DFT results

| compound | space group | measured | functional | atomic volume [Å^3/atom] |
|---|---|---|---|---|
| NiAs-type titanium monosulfide | - | volume = 15.18 Å³/atom (diffraction) | MACE-MPA-0 (machine-learned potential) | 14.8 |
| ordered Hf0.5Zr0.5N | P-6m2 | - | PBEsol | 11.6 |
| Nb2AgLiO6 | R3 | - | PBE | 12.7 |
| cubic diamond (carbon) | - | volume = 5.67 Å³/atom (diffraction) | MACE-MPA-0+D3(BJ) (machine-learned potential) | 5.6 |
| MgGe2O5 | Cmcm | - | r2SCAN | 10.6 |
| Mg2SnS3 | P-3m1 | - | r²SCAN+D3(BJ) | 19.7 |
| ordered In0.125Ga0.125Sc0.75N | Fmm2 | - | PET-MAD-S 1.6 (machine-learned potential) | 13.2 |
| barite-type KO4Cl | - | volume = 14.80 Å³/atom (120 K, diffraction) | PBE | 16.2 |
| Cr2Nb2CN | P4mm | - | MACE-MPA-0 (machine-learned potential) | 11.5 |
| Pb4C3Ge | P-43m | - | MACE-MPA-0 (machine-learned potential) | 22.1 |
| ScAl3N4 | Pm-3m | - | PET-OMAD-S (machine-learned potential) | 9.2 |
| orthorhombic barium chloride | - | volume = 29.24 Å³/atom (diffraction) | PBEsol | 28.4 |